Calculated properties

When lanthanum scandate [P3m1, #156] is calculated with HSEsol, the calculated band gap Eg is 4.2 eV. As measured, LaScO3 (Pnma) has a band gap of 6.0 eV (onset of optical conductivity).
When Pb₇S₄Se₃ [R3̄m, #166] (R3̄m site ordering, fraction of unlike pairs = 29%) is calculated with DFT-PBE, the formation energy per atom is -0.6 eV per atom.
When CdMnSe₂ [R3̄m, #166] (-1.5% axial strain in the [0001] direction) is calculated with DFT-PBE, the net spin moment is 0.0 μ_B/atom.
When NdNi₆Cu₃Zn₂ [P6₃/mmc, #194] is calculated with DFT-PBE, the cell parameter a is 4.925 Å and the c lattice constant is 15.42 Å.